The (001) surface of ZrVGe (I4/mmm) (7.2 Å thick) was studied in hybrid DFT (HSE06) (remark: doubtful: it includes the strain energy of another functional's geometry), where its surface energy equals 1.8 J/m2. The (100) surface of Pb4S2SeTe (C2/m) (7.0 Å film) was studied in DFT (PBEsol), where its electron affinity equals 4.9 eV. Within HISS+SOC, a sheet of CaSb2F12 (P-1) (2-layer stack) is found to have a calculated smallest direct gap of 8.777 eV. SrMgPt2Si2 (P-3m1) was studied in PET-OMAD-S (machine-learned potential), where its lowest optical phonon at the zone centre (negative if imaginary) equals 79.02 cm⁻¹. Silicon replacing phosphorus in LaPS (Pnma) (x_Si = 12.5%) was studied in hybrid DFT (HSE06) (remark: doubtful: the run may have ended in a false, metastable or unconverged electronic or spin state), where its calculated gap between filled and empty levels equals 0.000 eV, its net spin moment of the cell equals 0.500 μB and its largest spin moment on one atom equals 0.100 μB. Within DFT (r2SCAN), a neutral Ba vacancy (13-fold site) in Ba5Bi2O2 (P4/mmm) (36-atom cell, from the pure elements) (remark: doubtful) is found to have a formation energy of 3.5 eV. As measured, V3Si (Pm-3n) has a longitudinal speed of sound of 7.116 km/s (ultrasonic), a transverse speed of sound of 3.819 km/s (ultrasonic) and a Debye temperature of 330 K. Within PET-OMat-S (machine-learned potential), cubic V3Si (remark: doubtful: the cell is unstable against strain in DFT) is found to have a longitudinal speed of sound in a polycrystal of 6.802 km/s, a transverse speed of sound in a polycrystal of 3.494 km/s and an elastic Debye temperature of 495.6 K. Within DFT (PBEsol), O substituting for N (site 1 of 3) in ZrNb3CN3 (P3m1) (1 in 12) is found to have a density of states within about 0.4 eV of the Fermi level of 0.364 states/eV per atom. TaIrZn2 (F-43m) was studied in DFT (PBEsol), where its lowest optical phonon at the zone centre (negative if imaginary) equals 128.8 cm⁻¹. SrBiVO5 (P-1) was studied in hybrid DFT (HSE06), where its lattice constant a equals 5.871 Å, its lattice constant b equals 7.107 Å and its lattice constant c equals 7.192 Å. Within DFT (r2SCAN), Mg substituting for Tl in Fr2TlRhF6 (Fm-3m) (1 in 4) is found to have a substitution energy of -0.9 eV. SrPbSTe (R3m) was studied in DFT (PBEsol), where its volume equals 30 Å³/atom.